Simulation summary

Task: estimate the DFT (r2SCAN) result for tetragonal Hf2AuIn [I4/mmm, #139].
Answer: volume per atom 20 A^3/atom

Task: estimate the DFT (r2SCAN) result for CoNi3Ge2 [P4mm].
Answer: enthalpy of formation -0.2 eV/atom

Task: estimate the DFT (PBEsol) result for orthorhombic LaYNi2Au [Amm2, #38] (1 + 1 superlattice).
Answer: volume per atom 20 A^3/atom

Q: What does DFT (PBEsol) give for tetragonal tin(IV) oxide [P42/nmc, #137] (remark: doubtful: the cell is unstable against strain in DFT)?
A: The elastic tensor component C11 is 274.0 GPa, the elastic tensor component C12 is 249.6 GPa, the elastic tensor component C13 is 75.91 GPa, the elastic tensor component C33 is 211.3 GPa and the elastic tensor component C44 is -16.21 GPa.

Task: estimate the BEEF-vdW result for tetragonal AuCu3 [I4/mmm, #139].
Answer: volume per atom 14 A^3/atom
As measured, AuCu3 (Pm-3m) has a volume of 13.08 Å³/atom (diffraction).

Task: estimate the SevenNet-0 (machine-learned potential) result for tetragonal MnFePt2Ni4 [P-4m2, #115] (2 + 2 superlattice).
Answer: enthalpy of formation -0.1 eV/atom

Task: estimate the MACE-MPA-0 (machine-learned potential) result for orthorhombic TaTiSi2 [Pmc21, #26] (2 + 2 superlattice).
Answer: enthalpy of formation -0.6 eV/atom

Task: estimate the hybrid DFT (HSE06) result for tetragonal CaYSe2 [P4/mmm, #123].
Answer: calculated VBM–CBM gap 0.0 eV